Formula; Symmetry; Case; Theory; Remark; Result; experiment
Cs2PbBr4; C2/m; +1% biaxial strain in the (010) plane; DFT-r2SCAN; -; "unit-cell parameter a 14.15 angstrom; lattice parameter b 4.594 angstrom; c-axis lattice parameter 9.698 angstrom; mass per unit volume 4.598 g/cm^3; average nearest-neighbor distance 3.232 angstrom; d_min(Pb–first shell) 3.039 angstrom"; -
trigonal Al1 B5 N6; #156; -; r2SCAN-L; -; atomic volume 6.7 A^3/atom; -
tetragonal Li2 Mg1 O2 Se2 Sr2; #139; -; DFT-HSE06; -; calculated electronic band gap 3.94 eV; -
MnAlSn; I4mm; -; BEEF-vdW; -; CBM effective mass 1.00 m_0; -
Mg2AlB6; R-3m; -; rSCAN; doubtful: it includes the strain energy of another functional's geometry; ΔH_mix relative to AlB2 (P6/mmm) and MgB2 (P6/mmm) -29.44 meV/atom; -
PdCoIn2; Fm-3m; -; DFT-HSE06; -; ΔEf -0.42 eV atom⁻¹; -
AgAlS2; P3m1; +1.12% shear strain between [0001] and [11-20]; DSH; -; calculated electronic band gap 3.00 eV; unstrained AgAlS2 (I-42d): band gap 3.13 eV (single crystal, room-temperature gap)
TiRh3; Pm-3m; +1.5% uniaxial strain along [111]; BEEF-vdW; without LO-TO splitting; maximum zone-center phonon frequency (no LO-TO splitting) 219 1/cm; -